{"formula": "Mg2CdCaSe4", "sg": "Cm", "case": "+3% biaxial strain in the (001) plane, other dimensions held", "xc": "HSE06@PBE", "calculated smallest direct gap [eV]": 2.551}
{"formula": "rock-salt strontium selenide", "xc": "PBE", "calculated smallest direct gap [eV]": 2.816, "expt.": "smallest direct gap = 4.47 eV (NaCl type, single crystal, 2 K, direct gap at X point)"}
{"formula": "alpha-mercurous molybdate", "case": "+0.8% strain applied along the [001] axis", "xc": "HSE06@PBE", "calculated smallest direct gap [eV]": 2.675}
{"formula": "1T-tin diselenide", "sg": "P3̄m1", "xc": "GW (G0W0 from PBE)", "calculated smallest direct gap [eV]": 1.391, "expt.": "smallest direct gap = 1.62 eV (CdI2 type (C6), direct transition, optical absorption)"}
{"formula": "BaCaZr₂O₆", "sg": "P4/mmm", "case": "lattice fixed to that of BaSrZr₂O₆", "xc": "HSE06@PBE", "calculated smallest direct gap [eV]": 5.470}
{"formula": "GeBi2S2Te2", "sg": "R3m", "case": "at 0.5 GPa", "xc": "rVV10", "remark": "doubtful", "calculated smallest direct gap [eV]": 0.233}
{"formula": "MgZnO₂", "sg": "Pmc2₁", "case": "+0.8% strain applied along the [100] axis", "xc": "HSE06@PBE", "calculated smallest direct gap [eV]": 3.849, "expt.": "MgZnO2 (alloy, P63mc): band gap = 4.5 eV (film)"}
{"formula": "orthorhombic ZnGeN2", "sg": "Pna21", "case": "+4.5% shear strain between [001] and [010]", "xc": "PBEsol", "calculated smallest direct gap [eV]": 1.788, "expt.": "unstrained ZnGeN2 (beta-NaFeO2-type orthorhombic, Pna21): band gap = 3.4 eV (powder, UV-vis diffuse reflectance)"}
{"formula": "silver orthoborate", "sg": "R3̄c", "xc": "HSE06@PBE", "calculated smallest direct gap [eV]": 2.143}
{"formula": "Y2ScAlN4", "sg": "P2/m", "case": "at 4 GPa", "xc": "r2SCAN", "calculated smallest direct gap [eV]": 0.631}
{"formula": "α-quartz SiO2", "sg": "P3121", "case": "-2% biaxial strain in the (0001) plane", "xc": "HSE06@PBE", "calculated smallest direct gap [eV]": 8.070, "expt.": "unstrained SiO2 (P42/mnm): optical gap = 8.75 eV (single crystal, 290 K, optical absorption threshold)"}
{"formula": "Mg₂CdZnO₄", "sg": "R3̄m", "xc": "r2SCAN0", "calculated smallest direct gap [eV]": 4.549}
{"formula": "WTe2", "sg": "R3m", "xc": "GW (G0W0 from PBE)", "calculated smallest direct gap [eV]": 1.328}
{"formula": "BaSr2Cl6", "sg": "P-6", "case": "-4.5% biaxial strain in the (0001) plane, other dimensions held", "xc": "SCAN", "calculated smallest direct gap [eV]": 5.266}
{"formula": "rutile MnF2", "sg": "P42/mnm", "xc": "WC", "calculated smallest direct gap [eV]": 2.186, "expt.": "band gap = 9.0 eV (rutile)"}
{"formula": "InAlN₂", "sg": "R3̄m", "case": "biaxially strained by -0.5% in the (0001) plane", "xc": "HSE06@PBE", "calculated smallest direct gap [eV]": 3.560, "expt.": "Al0.5In0.5N (alloy, wurtzite, P63mc): optical gap = 2.56 eV (film, sputtered on sapphire, degenerate n-type 10^20-10^21 cm-3, Burstein-Moss shifted)"}